Calculated properties

## GeV2MoO10 [P21]
r2SCAN+U results
volume per atom: 15 Å3/atom

## Lu6Ni16Ge7 [Fm-3m, No. 225]
r²SCAN results
volume per atom: 14 Å3/atom

## YTiGe [I4/mmm]
r²SCAN results
volume per atom: 21 Å3/atom
lab value: volume 20.85 Å³/atom (diffraction)

## Ca7PbSe6S2 [P4/mmm, No. 123]
r2SCAN+rVV10 results
volume per atom: 26 Å3/atom

## FeNi2 [I4/mmm, No. 139]
r²SCAN results
volume per atom: 11 Å3/atom

## Ti3Ga2Sn [Immm, No. 71]
r²SCAN results
volume per atom: 17 Å3/atom

## MgMo3Te4 [P-1, No. 2]
r²SCAN results
volume per atom: 25 Å3/atom

## TaMoB3 [Cmcm, No. 63]
r²SCAN results
volume per atom: 10 Å3/atom

## Ga2Al7As9 [P63cm, No. 185]
HSEsol results
volume per atom: 22 Å3/atom

## NaYCrTcO6 [P21, No. 4]
HSE06 results
volume per atom: 11 Å3/atom

## Cs2Ba4CuZn4Ge5Si24 [I-4, No. 82]
r²SCAN results
volume per atom: 22 Å3/atom

## ThCu2As2 [P-3m1, No. 164]
r2SCAN+rVV10 results
volume per atom: 20 Å3/atom

## Mn2Fe5AuN7 [R3m, No. 160]
r²SCAN results
volume per atom: 10 Å3/atom

## Ra9Hg2Se9 [I4/mmm, No. 139]
r2SCAN+rVV10 results
volume per atom: 38 Å3/atom

## CuZn2AlP8 [P21/c]
r2SCAN+rVV10 results
volume per atom: 19 Å3/atom

## TaCo8 [P-31m, No. 162]
r²SCAN results
volume per atom: 12 Å3/atom

## Hf3Os2Au2 [R3]
r²SCAN results
volume per atom: 18 Å3/atom

## pyrophyllite dehydroxylate (Al2Si4O11)
r2SCAN+D4 results
volume per atom: 13 Å3/atom
lab value: volume 13.06 Å³/atom (diffraction)

## RbCrO2 [P63/mmc]
r²SCAN results
volume per atom: 13 Å3/atom

## cubic Laves phase ZrW2
r²SCAN results
volume per atom: 19 Å3/atom
lab value: volume 18.40 Å³/atom (diffraction)

## Cs7Mo3O13 [P21/m]
r2SCAN+U results
volume per atom: 24 Å3/atom

## Mn3VS4 [R-3m, No. 166]
r2SCAN+rVV10 results
volume per atom: 17 Å3/atom

## La2(CN2)3 [C2/m, No. 12]
r²SCAN results
volume per atom: 15 Å3/atom

## CsCl-type RbBr [Pm-3m, No. 221]
r2SCAN+rVV10 results
volume per atom: 34 Å3/atom
lab value: RbBr (Fm-3m): volume 40.65 Å³/atom (diffraction)